| Formula | Symmetry | Case | Method | Remark | Result | lab value |
|---|---|---|---|---|---|---|
| La12PdAuIn4 | P-62m | -1.5% biaxial strain in the (0001) plane | HSE06 | doubtful | strain energy Es 2.430 meV/atom | - |
| AlLaBaO4 | Imma | - | r2SCAN | - | E_f -3.1 eV per atom | - |
| C2Cl6Br5SeTa | Cmc2_1 | - | r2SCAN+D3(BJ) | - | average volume per atom 30 A^3/atom | - |
| FeLuNO | P4/mmm | - | rSCAN | - | maximum spin magnetic moment on a single atom 3.589 μ_B | - |
| ordered Rb1.5Na0.5AuAs | Pm | - | r2SCAN | - | effective mass of electrons 0.34 m0 | - |
| hemusite (MoSnCu6S8) | - | at p = 8 GPa | GLLB-SC | - | hole effective mass (harmonic mean over directions) 0.512 m0 | - |
| Ir4NbMg3 | I4/mmm | - | mBEEF | doubtful: it includes the strain energy of another functional's geometry | energy relative to the P4/mmm ordering 23.66 meV/atom | - |
| Al2Au2Cd2Sr | R-3m | - | HISS | - | average volume per atom 23 A^3/atom | - |
| YLaO3 | R3 | - | HSE06 | doubtful: a label or description may not fit the structure that was computed | calculated band gap 5.6 eV | - |
| ordered Ta0.5Nb0.5B2 | Cmmm | - | PET-OMat-S (machine-learned potential) | - | G_Hill 205.8 GPa; polycrystalline Young's modulus (Hill) 496.0 GPa; ω_max(Γ) of the simulation cell 778.4 1/cm; energy relative to the P6/mmm ordering 0.857 meV/atom; isotropic Poisson ratio (VRH) 0.205; polycrystalline P-wave velocity 7.657 km/s | - |
| Ni4Pt | I4/mmm | - | PBEsol | - | density of states N(E) averaged over approximately EF ± 0.2 eV 1.655 states/eV per atom; degree of spin polarisation around EF -71.89 %; maximum spin magnetic moment on a single atom 0.658 μ_B; magnetocrystalline anisotropy energy E_MCA (positive favors an easy axis) 0.368 meV/atom; magnetocrystalline anisotropy energy density (positive for an easy axis) 5.147 MJ/m³; local orbital moment on the most magnetic species 0.046 μ_B | - |
| PtCo5MoTa | P4/mmm | - | LDA | - | total magnetic moment per atom 0.1 μB/atom | - |
| Mo6Nb | R-3m | +2.4% (0001) biaxial strain | LDA | - | density of states N(E) averaged over approximately EF ± 0.2 eV 0.558 states/eV per atom | - |
| Ni2MnSb | P4/mmm | - | PBEsol | - | average volume per atom 14 A^3/atom | Ni2MnSb (Fm-3m): volume 13.50 Å³/atom (diffraction) |
| PdCo2Mn | P3m1 | - | PBEsol | - | E_f 0.2 eV per atom | - |
| CH7N7O4 | Pc | at p = 3 GPa | HSE06+D3 | - | average volume per atom 8 A^3/atom | CH7N7O4 (Pc) at ambient pressure: volume 9.59 Å³/atom (293 K, diffraction) |
| RuO4 | C2/c | -3% (100) biaxial strain, out-of-plane dimension fixed | vdW-DF | - | calculated band gap 2.2 eV | - |
| NiFeAs | P-62m | - | rSCAN | - | total magnetic moment per atom 0.9 μB/atom | - |
| Pd2AuGa | P42/mmc | - | PET-OMat-S (machine-learned potential) | without LO-TO splitting | highest Γ-point phonon frequency 222 1/cm | - |
| Rb2FeF5 | P4/mmm | +3% uniaxial strain along [001] | PBEsol+DMFT | - | maximum long-time d-shell magnetic moment in the paramagnetic phase 4.799 μ_B; maximum instantaneous local moment of a d shell 4.817 μ_B | - |
| Ni2RhFe | P4/mmm | - | TPSS | doubtful: it includes the strain energy of another functional's geometry | E_f -0.1 eV per atom | - |
| Li2SrSnSe4 | I-42m | - | r2SCAN | - | calculated band gap 2.1 eV | - |
| L12 Pd3V | - | +1.5% [001] uniaxial strain | WC | - | total magnetic moment per atom 0.3 μB/atom | - |
| ZnLiNaO2 | P3m1 | -1.2% [0001] uniaxial strain | PBEsol | - | effective mass of electrons 0.27 m0 | - |
| Ag4Au5Pd | P2/m | - | PET-OMat-S (machine-learned potential) | - | compression modulus 115 GPa | - |
| ordered Ba0.5Sr0.5TiO3 | Pmm2 | - | GW (G0W0 from PBE) | - | calculated smallest direct gap 4.080 eV | Ba0.5Sr0.5TiO3 (alloy, Pm-3m): smallest direct gap 3.96 eV (film, optical transmittance) |
| Zr3Mg5 | I4/mmm | -3% (001) biaxial strain | HSE06 | - | average volume per atom 21 A^3/atom | - |
| SrScNi2Ga2 | P-3m1 | on the lattice of SrScPt2Ga2 | PBEsol | doubtful: a control may not isolate what it is meant to, or may not be quite as described | density of states N(E) averaged over approximately EF ± 0.2 eV 0.719 states/eV per atom; G_Hill 29.11 GPa; polycrystalline Young's modulus (Hill) 73.07 GPa; elastic stiffness coefficient c11 121.1 GPa; elastic stiffness coefficient c12 39.91 GPa; elastic stiffness coefficient c13 18.76 GPa | - |
| ordered YZrSe1.5S1.5 | Pm | - | BEEF-vdW | - | average volume per atom 26 A^3/atom | - |
| Mn2CoGe | P4/mmm | - | LDA | - | average volume per atom 11 A^3/atom | - |
| A15 W | - | -0.5% [110] uniaxial strain | PBEsol | - | average volume per atom 16 A^3/atom | unstrained W (Pm-3n): volume 16.42 Å³/atom (diffraction) |
| Pd8Mo | I4/mmm | +1.5% (001) biaxial strain | MEAM (force field) | - | strain energy Es 2.916 meV/atom; average of the two in-plane principal stresses (tension taken as positive) 2.036 GPa | - |